{"formula": "Mg3O5Zn2", "sg": "C2/m, #12", "case": "biaxial ε∥ = +1.6%, (001) plane", "xc": "PET-OMAD-S (machine-learned potential)", "total energy per atom referenced to zero strain [meV per atom]": 4.375, "average of the two in-plane principal stresses (tension taken as positive) [GPa]": 4.452}
{"formula": "B5Sb8Sc3", "sg": "P3m1, #156", "xc": "r2SCAN+rVV10", "remark": "doubtful: it includes the strain energy of another functional's geometry", "heat of formation [eV atom⁻¹]": 0.23}
{"formula": "CHfOPb", "sg": "P3m1, #156", "case": "6 GPa", "xc": "rev-vdW-DF2", "density [g/cm^3]": 9.868, "mean NN distance [Å]": 2.132, "relative change in volume ΔV/V0 [%]": -6.195}
{"formula": "GeSi3", "sg": "P-4m2, #115", "case": "biaxial ε∥ = -1%, (100) plane", "xc": "Tersoff (force field)", "total energy per atom referenced to zero strain [meV per atom]": 2.548, "average of the two in-plane principal stresses (tension taken as positive) [GPa]": -2.006}
{"formula": "CdMg2O4Zn", "sg": "P3m1, #156", "case": "biaxial ε∥ = +2%, (11-20) plane", "xc": "PET-OMat-S (machine-learned potential)", "total energy per atom referenced to zero strain [meV per atom]": 5.713, "average of the two in-plane principal stresses (tension taken as positive) [GPa]": 3.485}
{"formula": "Al2Ba3C2Hf3", "sg": "P-4m2, #115", "xc": "DFT (PBE)", "heat of formation [eV atom⁻¹]": 0.25}
{"formula": "strontium iodide", "sg": "Fm-3m, #225", "case": "biaxial ε∥ = +3%, (001) plane", "xc": "GLLB-SC", "theoretical Eg (direct) [eV]": 5.557}
{"formula": "willemite-II silicon nitride", "sg": "I-43d, #220", "case": "biaxial ε∥ = -3%, (111) plane", "xc": "GFN1-xTB (tight binding)", "volume per atom [Å3/atom]": 10.0, "observed": "unstrained Si3N4 (P63/m): volume 10.39 Å³/atom (200 K, diffraction)"}
{"formula": "ScGaN2", "sg": "P3m1", "case": "on the lattice of ScAlN2", "xc": "hybrid DFT (HSE06)", "theoretical band gap [eV]": 3.57}
{"formula": "Au3PtSn4", "sg": "P2/m, #10", "xc": "rVV10", "remark": "doubtful: it includes the strain energy of another functional's geometry", "heat of formation [eV atom⁻¹]": -0.21}
{"formula": "GeSi2N4", "sg": "Cc", "xc": "revPBE+D3(BJ)", "heat of formation [eV atom⁻¹]": -0.76}
{"formula": "Al2C4Mo3Nb3", "sg": "P-3m1, #164", "case": "-1.5% axial strain in the [11-20] direction", "xc": "PET-MAD-S 1.6 (machine-learned potential)", "volume per atom [Å3/atom]": 12.9}
{"formula": "bcc molybdenum", "xc": "DFT (LDA)", "N(E) within ~0.2 eV of EF [states/eV per atom]": 0.627, "mean Fermi speed [10⁵ m/s]": 8.069, "Hill-averaged shear modulus GH [GPa]": 126.1, "Hill-averaged Young's modulus [GPa]": 330.6, "elastic stiffness c11 [GPa]": 507.4, "elastic stiffness c12 [GPa]": 181.9, "observed": "shear modulus 117 GPa (297 K), Young's modulus 320 GPa (bcc), C11 463.7 GPa (bcc, 298 K), C12 176 GPa (bcc)"}
{"formula": "CuZr", "sg": "Cm", "case": "+2.4% uniaxial strain along [100]", "xc": "DFT (PBEsol)", "maximum distance from Zr to its first-shell neighbors [Å]": 3.355, "average transverse strain [%]": -0.885}
{"formula": "MgZnSnSe4", "sg": "I-4", "xc": "PET-MAD-S 1.6 (machine-learned potential)", "bulk modulus K [GPa]": 32}
{"formula": "Al2GaInSe3Te", "case": "two-dimensional structure, biaxial in-plane strain ε = +2%", "xc": "PBE0@PBE", "remark": "doubtful", "CBM depth below vacuum [eV]": 3.39}
{"formula": "hafnium germanate", "sg": "I41/a, #88", "case": "[100], [001] shear strain component = +2.25%", "xc": "DFT (PBEsol)", "theoretical band gap [eV]": 4.22}
{"formula": "Br2PPbSc", "sg": "P-6m2, #187", "case": "same cell size and shape as ScPbPI2", "xc": "r2SCAN+rVV10", "directionally averaged hole effective mass (harmonic mean) [m_0]": 1.352}
{"formula": "Ni4B3", "sg": "C2/c", "case": "-1.5% biaxial strain in the (100) plane", "xc": "PET-OMAD-S (machine-learned potential)", "total energy per atom referenced to zero strain [meV per atom]": 4.471, "average of the two in-plane principal stresses (tension taken as positive) [GPa]": -5.919}
{"formula": "LiMn2F6", "sg": "P321", "xc": "PBE+U", "cell length a [Å]": 8.843, "c lattice constant [Å]": 4.750}
{"formula": "Ag2PdSn", "sg": "Pm, #6", "case": "+2% equibiaxial strain in (001), other strain components zero", "xc": "DFT (PBE)", "mean NN distance [Å]": 2.899, "min. Pd–1NN distance [Å]": 2.840, "maximum distance from Pd to its first-shell neighbors [Å]": 3.194}
{"formula": "BNaSe2", "sg": "Amm2, #38", "xc": "DFT (PBE)", "Hill-averaged shear modulus GH [GPa]": 7.97, "Hill-averaged Young's modulus [GPa]": 21.28, "maximum zone-centre phonon frequency ω_max of the modelled cell [cm^-1]": 829.9, "isotropic Poisson ratio (VRH)": 0.335, "polycrystalline longitudinal sound velocity [km/s]": 3.238, "vt (polycrystal) [km/s]": 1.614}
{"formula": "B2 cobalt monosilicide", "xc": "DFT (LDA)", "N(E) within ~0.2 eV of EF [states/eV per atom]": 0.985, "spin polarization around the Fermi energy [%]": -36.57, "largest local spin magnetic moment μ_spin [Bohr magnetons]": 0.282}
{"formula": "IrSi4Ti3", "sg": "Pm, #6", "xc": "PET-OMat-S (machine-learned potential)", "bulk modulus K [GPa]": 157}